fcc Al by LDA -> mean atomic volume 15.6 Å^3/atom; vs expt.: volume = 16.60 Å³/atom (diffraction)
rhombohedral In3Ga2P2As3 (R3m) by PBEsol -> mean atomic volume 24.9 Å^3/atom
tetragonal InBAs2 (P-4m2), +4.5% (001) biaxial strain by r²SCAN -> mean atomic volume 21.5 Å^3/atom
rhombohedral In2Ga5As7 (R3m) by PET-OMAD-S (machine-learned potential) -> mean atomic volume 24.3 Å^3/atom
wurtzite InAs (P63mc), +2% biaxial strain in the (0001) plane by PBEsol -> mean atomic volume 29.0 Å^3/atom; vs expt.: unstrained InAs (F-43m): volume = 27.79 Å³/atom (diffraction)
orthorhombic ZrGeO4 (Cmmm), +1% [100] uniaxial strain by rigid-ion Morse (force field) -> mean atomic volume 11.1 Å^3/atom; vs expt.: unstrained ZrGeO4 (I41/a): volume = 10.41 Å³/atom (diffraction)
hcp Ti by PBEsol -> mean atomic volume 16.7 Å^3/atom; vs expt.: volume = 17.64 Å³/atom (diffraction)
rhombohedral HfTi2V2N5 (R-3m), +0.8% [0001] uniaxial strain by PET-OMat-S (machine-learned potential) -> mean atomic volume 9.8 Å^3/atom
rhombohedral KLiTa2O6 (R32) by PBE -> mean atomic volume 12.2 Å^3/atom
tetragonal Nb3RuCN2 (I4mm), 6 GPa by AM05 -> mean atomic volume 11.4 Å^3/atom
orthorhombic GaAl5As6 (Pmm2) by GFN1-xTB (tight binding) -> mean atomic volume 22.1 Å^3/atom
cubic SrTiO3 (Pm-3m) by PET-OMAD-S (machine-learned potential) -> mean atomic volume 11.8 Å^3/atom; vs expt.: volume = 11.85 Å³/atom (diffraction)
hexagonal Ta2NbC3 (P-62m) by r²SCAN -> mean atomic volume 12.2 Å^3/atom
HT-clinoenstatite MgSiO3, -1% [010] uniaxial strain by PET-OMAD-S (machine-learned potential) -> mean atomic volume 10.8 Å^3/atom; vs expt.: unstrained MgSiO3 (Pbca): volume = 10.42 Å³/atom (diffraction)
rhombohedral Hf2Si3C5 (R3m) by PBE -> mean atomic volume 12.7 Å^3/atom
cubic Ca2HfSnO6 (Fm-3m) by SevenNet-l3i5 (machine-learned potential) -> mean atomic volume 13.6 Å^3/atom
PbZr3O4H6 (Fm-3m), at 12 GPa by PET-OMat-S+D3(BJ) (machine-learned potential) -> mean atomic volume 9.9 Å^3/atom
cubic MgO (Fm-3m), +3% (111) biaxial strain by rigid-ion Morse (force field) -> mean atomic volume 9.9 Å^3/atom; vs expt.: unstrained MgO (Fm-3m): volume = 9.33 Å³/atom (298 K, diffraction)
monoclinic MnFeNi (Cm), +1.5% [010] uniaxial strain by MEAM (force field) -> mean atomic volume 11.8 Å^3/atom
tetragonal ordered Cd0.5Zn0.5Te (P-4m2) by r²SCAN -> mean atomic volume 31.8 Å^3/atom
hexagonal InGa2Sb3 (P6_3mc) by PET-OMat-S (machine-learned potential) -> mean atomic volume 32.2 Å^3/atom
rhombohedral Na2FI (R-3m) by PET-MAD-S 1.6 (machine-learned potential) -> mean atomic volume 21.9 Å^3/atom
face-centered cubic W by PBE -> mean atomic volume 16.4 Å^3/atom; vs expt.: W (Im-3m): volume = 15.85 Å³/atom (diffraction)
rhombohedral ZnTe (R3m) by SevenNet-0+D3(BJ) (machine-learned potential) -> mean atomic volume 28.2 Å^3/atom; vs expt.: ZnTe (F-43m): volume = 28.22 Å³/atom (diffraction)